DFT results

compound	space group	theory	volume [A^3/atom]	expt.
YGeSe	I4/mmm	r2SCAN	22.6	-
Ca2VPt4Ge3	P-4m2	r2SCAN	18.4	-
Sr2Mg3Ga	R-3m	r2SCAN	28.6	-
C8H7NS	P21	r2SCAN+rVV10	10.5	volume = 11.12 Å³/atom (150 K, diffraction)
In3AsSe2S	Pmn2_1	r2SCAN+rVV10	28.4	-
Ba4FeTi2O10	Cmce	r2SCAN+U	14.6	-
Sc2Pd2Ag	C2/c	r2SCAN	18.1	-
CaAg7F12	Immm	r2SCAN	15.3	-
Cs3NaNp2Te6	C2/m	r2SCAN+rVV10	40.1	-
Y6RhPd2	P21/c	r2SCAN	26.9	-
Ac2MgFeO6	C2/m	r2SCAN+U	12.5	-
K2Mg5Sn3	I4/mmm	r2SCAN	28.8	-